Calculated properties

Calculations on Na4MnOF4 (Cm) with r2SCAN+U yield a calculated band gap of 1.4 eV. With r2SCAN, we obtain for Ti6OsSi (Pm-3) a formation energy of -0.4 eV/atom. With r2SCAN, we obtain for calcium zirconium cobalt silicide (CaZrCoSi) (P4/nmm) (remark: the magnetic order is undecided) a largest atomic moment of 0.87 μB, a magnetisation of 0.17 T, a size of the spin polarisation at Fermi level of 14 % and a lead of parallel spins over the best other order of 2 meV per magnetic atom. Calculations on NaLiTiO3 (C2/c) with HSE06 yield a calculated band gap of 3.9 eV. With r2SCAN+rVV10, we obtain for MgPt(CN)6 (Fm-3m) a bulk modulus of 51 GPa. With PBE, we obtain for sodium vanadium hydride (NaVH5) (P4/nmm) a largest atomic moment of 0.56 μB, a magnetisation of 0.00 T, a size of the spin polarisation at Fermi level of 0.0 % and a lead of parallel spins over the best other order of -55.3 meV per magnetic atom. Calculations on calcium metaborate-I with HSE06 yield a calculated band gap of 7.0 eV. Experimentally, MnBr2 (P-3m1) has a band gap of 4.4 eV (film, 1 layer, 1.7 K, scanning tunnelling spectroscopy). With r2SCAN+U, we obtain for manganese(II) bromide (R3m) a calculated band gap of 3.2 eV. Calculations on Ba3Rh5In (P-3m1) with PET-OMAD, quasi-harmonic to first order (on a structure that the potential relaxed and DFT didn't) yield a mean linear thermal expansion at 300 K by a learned potential of 18.0 10⁻⁶/K, a mean Grüneisen parameter at 300 K by a learned potential of 2.78, a thermal expansion along a at 300 K by a learned potential of 18.9 10⁻⁶/K, a thermal expansion along b at 300 K by a learned potential of 18.9 10⁻⁶/K and a thermal expansion along c at 300 K by a learned potential of 16.3 10⁻⁶/K. With BEEF-vdW, we obtain for K2C3O4F6 (Cm) (compare: mixture) a formation energy in BEEF-vdW of -1.889 eV per atom, a spread of the formation energy over BEEF-vdW's ensemble of 0.116 eV per atom, a spread of the energy above the mixture of its competing phases of 13 meV per atom and a share of the ensemble in which it lies below the mixture of its competing phases of 0.0 %. With r2SCAN, we obtain for NaGa2F7 (I4/mmm) a net magnetic moment of 0.0 μB/atom. With DFT (HSE06), we obtain for RbLiMnO2 (I-4m2) (start: HSE06) a band gap of the HSE06 run from which G0W0 starts of 2.52 eV.